Simulation summary

We ran DFT-LDA on Sr substituting for Bi (6-fold site) in BiNbO4 [P-1] (25% Sr) (remark: doubtful: the moment doesn't fit the electron count, so bands are partly filled on this k-mesh) and found that its theoretical widest gap near the Fermi level is 2.177 eV and its theoretical gap between filled and empty levels is 0.000 eV. In experiments on undoped BiNbO4 (P-1), the band gap is 3.36 eV (powder, diffuse reflectance).
We ran r²SCAN on neutral antisite nickel on the titanium sublattice in HfTi₃Ni₄Si₄ [#215] (simulation box of 24 atoms) (remark: doubtful: the moment doesn't fit the electron count, so bands are partly filled on this k-mesh) and found that its net spin moment of the cell is 3.641 μB and its largest spin moment on one atom is 1.159 μB.
When F substituting for O (site 2 of 10) in TaNb3O10 [P1] (1 in 20) is calculated with SevenNet-0 (machine-learned potential), the substitution energy is -0.94 eV.
When a neutral indium vacancy (next to 1 N) in In₅NP₄ [#82] (simulation box of 30 atoms) is calculated with HSE12s, the theoretical widest gap near the Fermi level is 0.474 eV, the theoretical gap between filled and empty levels is 0.065 eV, the net spin moment of the cell is 1 μB and the largest spin moment on one atom is 0.105 μB.
When Ca₃YZr₂N₆ [#12] is calculated with PET-MAD-S 1.6 (machine-learned potential), the shear modulus (Hill average) is 114.3 GPa, the Young's modulus (Hill average) is 271.1 GPa, the Poisson's ratio (Hill average) is 0.186, the longitudinal speed of sound in a polycrystal is 7.883 km/s, the transverse speed of sound in a polycrystal is 4.896 km/s and the elastic Debye temperature is 669.9 K.
When Sc substituting for Cu in CaCu2O3 [Pmmn] (6.25% Sc) is calculated with r²SCAN, the lattice constant a is 4.092 Å, the lattice constant b is 10.17 Å, the lattice constant c is 3.505 Å, the mean distance from the doped site to its 4 nearest neighbours is 2.060 Å and the change in volume per atom is -0.059 %.
When a zinc-on-indium substitution in Ba₄In₂O [#141] (substitution level 1/8) is calculated with GGA-PBEsol, the density of states within about 0.4 eV of the Fermi level is 0.486 states/eV per atom.
When the (101) surface of Y₅PtZn₄ [#123] (13.8 Å thick film) is calculated with HSE, the density of states within about 0.2 eV of the Fermi level is 0.719 states/eV per atom.
We ran HSE on a neutral silver vacancy in BaSrAg₂Zn₂ [#164] (supercell size: 24 atoms, reference: pure elements) (remark: doubtful: it includes the strain energy of another functional's geometry) and found that its defect formation energy is 0.72 eV.
We ran HSE on a (110) film of Zr2NbIn (about 12 Å thick) and found that its density of states within about 0.2 eV of the Fermi level is 0.842 states/eV per atom.
When the (100) surface of Cd₂Zn₃S₅ [#5] (4.4 Å thick film) is calculated with HSE, the theoretical smallest direct gap is 2.530 eV.
We ran MACE-MPA-0 (machine-learned potential) on Mg4NiCu [P4/mcc] and found that its volume is 17.8 Å³ per atom.